When ZrTaNb4N6 in P3m1 (-0.75% biaxial strain in the (0001) plane) is calculated with PET-MAD-S 1.6 (machine-learned potential), the volume is 11 Å³ per atom. When Se1 Sn3 Te2 in P-3m1 is calculated with PET-OMAD-S (machine-learned potential), the volume is 29 Å³ per atom. When C2 N2 Nb3 Zr1 in P3m1 is calculated with DFT-PBEsol, the volume is 11 Å³ per atom. We ran vdW-DF-cx on Ga3 In1 Se2 Te2 in P3m1 and found that its volume is 29 Å³ per atom. When AgAl3 in C2/m (-0.8% biaxial strain in the (001) plane) is calculated with DFT-PBEsol, the volume is 16 Å³ per atom. When anti-NiAs-type niobium(III) nitride is calculated with AM05, the volume is 10 Å³ per atom. In the lab, NbN (P63/mmc) shows a volume of 10.55 Å³/atom (diffraction). We ran DFT-PBE on CuAu-I ordered InGaAs2 in P-4m2 and found that its volume is 27 Å³ per atom. We ran WC on Al7 As2 P3 Sb2 in R3m (-3% (0001) biaxial strain) and found that its volume is 23 Å³ per atom. When Mo1 Te2 V1 in P-3m1 is calculated with DFT-PBE (remark: doubtful), the volume is 21 Å³ per atom. We ran DFT-r2SCAN on Tl2CO3 in C2/m and found that its volume is 17 Å³ per atom. When lithium metagallate in P4mm is calculated with optB86b-vdW+U, the volume is 13 Å³ per atom. When LiGaO2 (Pna21) is measured, the volume is 10.75 Å³/atom (diffraction). When sinoite (disilicon dinitride oxide) (under uniaxial strain of -1% in the [001] direction) is calculated with PET-OMAD-S+D3(BJ) (machine-learned potential), the volume is 12 Å³ per atom. In the lab, unstrained Si2N2O (Cmc21) shows a volume of 11.76 Å³/atom (diffraction). We ran MACE-MPA-0 (machine-learned potential) on Au12 Sb1 Sn3 in Pmm2 and found that its volume is 20 Å³ per atom. When AuCuSn2 in Pnnm (-1.5% biaxial strain in the (100) plane) is calculated with DFT-PBE, the volume is 21 Å³ per atom. We ran GFN1-xTB (tight binding) on Hf1 Nb3 S8 in I-42m and found that its volume is 18 Å³ per atom. We ran DFT-PBEsol on B2 caesium bromide and found that its volume is 38 Å³ per atom. We ran optB88-vdW on Cl2 Cu1 Li1 in P4/mmm and found that its volume is 17 Å³ per atom. When FeNi5 in P-3m1 (-2.4% uniaxial strain along [0001]) is calculated with EAM (force field), the volume is 11 Å³ per atom. When Ba1 O6 Pb1 Sn2 in Pmm2 (external pressure of 16 GPa) is calculated with DFT-PBE, the volume is 13 Å³ per atom. We ran PET-MAD-S 1.6 (machine-learned potential) on C2 Hf1 N6 Nb7 in Pmm2 (external pressure of 15 GPa) and found that its volume is 10 Å³ per atom. When Ag4Cd2CS2 in P4/mmm (at 1.5 GPa) is calculated with PET-OMAD-S (machine-learned potential), the volume is 17 Å³ per atom. We ran DFT (LDA) on 1T-Sc2CCl2 and found that its volume is 17 Å³ per atom. When I3 Li2 in R-3c (external pressure of 8 GPa) is calculated with DFT-PBEsol, the volume is 23 Å³ per atom. When Ge1 O4 Zn3 in Cm is calculated with DFT-PBE, the volume is 13 Å³ per atom. When Ge1 Si1 in P-3m1 (under uniaxial strain of -1.5% in the [0001] direction) is calculated with DFT (LDA), the volume is 20 Å³ per atom. When Mg4MnO5 in R-3m (-1.6% uniaxial strain along [0001]) is calculated with DFT-PBE, the volume is 10 Å³ per atom. We ran DFT-PBE on ZrSi3O8 in R3m and found that its volume is 20 Å³ per atom. We ran SevenNet-0 (machine-learned potential) on HfMnW in Imma and found that its volume is 16 Å³ per atom. We ran r²SCAN+D3(BJ) on AsI3 in R-3 and found that its volume is 39 Å³ per atom. In the lab, AsI3 (R-3) shows a volume of 40.19 Å³/atom (diffraction). When Ga2 Ge2 Te5 in P-3m1 is calculated with rev-vdW-DF2, the volume is 27 Å³ per atom. When Ag2 In2 S5 Zn1 in P3m1 is calculated with PBE+D3(BJ), the volume is 24 Å³ per atom. When Cd1 Se1 Sn1 Te1 in R3m is calculated with DFT-PBE, the volume is 28 Å³ per atom.